Calculated properties

Q: What does HSE06 give for Mg2Cd4TeSSe4 (C2/m) (-1.5% biaxial strain in the (001) plane)?
A: The calculated band gap Eg is 0.4 eV.

Experimentally, ScAgO2 (R-3m) has an optical gap of 3.8 eV (powder, diffuse reflectance).
Q: What does HSE06 give for ScAgO2 (P63/mmc)?
A: The calculated band gap Eg is 3.4 eV.

Q: What does HSE06 give for Mg2CdZn2Te5 (R3m)?
A: The calculated band gap Eg is 2.1 eV.

Task: estimate the r2SCAN result for YSF (Pnma) (-3% biaxial (001) strain at constant perpendicular cell length).
Answer: calculated band gap Eg 3.4 eV